Computed values

1T-platinum(IV) selenide, at 1 GPa | PBE+D3(BJ) | volume change -1.526 %
WMoS2Se2 (space group P-6m2) | r²SCAN+rVV10 | lowest zone-center optical phonon frequency (negative if imaginary) 24.75 cm-1
Mg3ZnO4 (space group Pm-3m), +1.5% shear strain between [001] and [110] | GW (G0W0 from PBEsol) | calculated E<sub>g</sub> 4.49 eV
ZrTi<sub>2</sub>PtSi<sub>4</sub> (space group No. 6), -1.5% biaxial strain parallel to (001) | DFT-PBEsol | unit-cell parameter a 4.867 Å | cell length b 3.652 Å | c 6.918 Å | crystallographic density D<sub>x</sub> 6.676 g/cc | ⟨d<sub>NN</sub>⟩ 2.455 Å | minimum distance from Pt to its nearest neighbors 2.406 Å
carborundum (space group No. 194) | non-SCC DFTB (tight binding) | average volume per atom 11.5 Å³ per atom; vs measured: SiC (R3m): volume 10.33 Å³/atom (diffraction)
TiNb (space group No. 221) | PET-MAD-S 1.6 (machine-learned potential) | energy relative to the Cmmm ordering 31.90 meV atom⁻¹
Na3LiS4 (space group P-6m2), -2% uniaxial strain along [0001] | DFT-PBE | average volume per atom 21.1 Å³ per atom
SnSi<sub>5</sub>Ge<sub>5</sub>C (space group No. 6), +2% strain along [100], no Poisson relaxation | DFT-PBEsol | ⟨d<sub>NN</sub>⟩ 2.271 Å | minimum distance from Sn to its nearest neighbors 2.230 Å | largest Sn–ligand distance in the first coordination shell 2.230 Å
zinc-blende SiSn | GFN1-xTB (tight binding) | compression modulus 64 GPa
CuAlC<sub>2</sub>O<sub>6</sub> (space group No. 148), +1.5% biaxial strain parallel to (0001) | WC | average volume per atom 9.1 Å³ per atom
half-Heusler titanium nickel stannide (space group No. 216) | DFT-PBEsol | formation enthalpy -0.59 eV atom⁻¹
SrCuOS (space group No. 63) | MACE-MPA-0 (machine-learned potential) (remark: without LO-TO splitting) | highest Γ-point phonon frequency 479 cm-1
altaite (lead monotelluride), -1% biaxial strain parallel to (110) | DFT-PBE (remark: without LO-TO splitting) | highest Γ-point phonon frequency 41 cm-1; vs measured: unstrained PbTe (rocksalt, Fm-3m): highest zone-centre phonon 31.46 cm⁻¹ (296 K, inelastic neutron scattering)
CdIn<sub>4</sub>As<sub>4</sub>Te (space group No. 160) | DFT-PBE | formation enthalpy -0.26 eV atom⁻¹
W<sub>2</sub>NCl<sub>8</sub> (space group No. 2), +1% biaxial strain parallel to (001) | DFT-PBE (remark: doubtful) | density of states N(E) averaged over approximately E<sub>F</sub> ± 0.4 eV 0.413 states/eV per atom
Na<sub>3</sub>BiO<sub>4</sub> (space group No. 121) | DFT (LDA) | single-crystal elastic constant C33 58.55 GPa | single-crystal elastic constant C44 24.55 GPa | Poisson's ratio (Voigt–Reuss–Hill average) 0.385 | v<sub>L</sub> (polycrystal) 3.954 km/s | isotropic aggregate V<sub>S</sub> 1.708 km/s | elastic Debye temperature θ<sub>D</sub> 226.2 K
hexagonal Mg<sub>2</sub>Ni | PW91 | density of states N(E) averaged over approximately E<sub>F</sub> ± 0.4 eV 0.473 states/eV per atom
CaHgGeSb<sub>2</sub> (space group No. 187), -2.4% biaxial strain parallel to (0001) | DFT-r2SCAN | density of states N(E) averaged over approximately E<sub>F</sub> ± 0.2 eV 0.428 states/eV per atom | strain energy -3.127 meV atom⁻¹ | mean in-plane normal stress in the tension-positive convention -0.154 GPa
Sn<sub>2</sub>S<sub>3</sub>Se (space group No. 156) | PBE+D3(BJ) | calculated smallest direct gap 1.234 eV
CoRh (space group No. 123), at 6 GPa | DFT-PBE | volume change -2.492 %
orthorhombic chromium monoboride | DFT (LDA) | density of states N(E) averaged over approximately E<sub>F</sub> ± 0.2 eV 0.650 states/eV per atom | Fermi velocity averaged over the Fermi surface 3.493 10⁵ m/s
CdSnO2 (space group P4mm) | optB88-vdW (remark: doubtful: the cell is unstable against strain in DFT) | single-crystal elastic constant C11 44.09 GPa | single-crystal elastic constant C12 69.02 GPa | single-crystal elastic constant C13 17.24 GPa | single-crystal elastic constant C33 21.43 GPa | single-crystal elastic constant C44 -6.37 GPa
Li<sub>3</sub>NbTe<sub>3</sub>S (space group No. 160) | DFT-PBEsol | average volume per atom 32.1 Å³ per atom
Ga<sub>3</sub>AlN<sub>4</sub> (space group No. 215), -1% [111] uniaxial strain | DFT-PBEsol | unit-cell parameter a 4.457 Å | crystallographic density D<sub>x</sub> 5.481 g/cc | ⟨d<sub>NN</sub>⟩ 1.908 Å | minimum distance from Ga to its nearest neighbors 1.937 Å | largest Ga–ligand distance in the first coordination shell 1.945 Å | mean transverse strain ε<sub>trans</sub> 0.182 %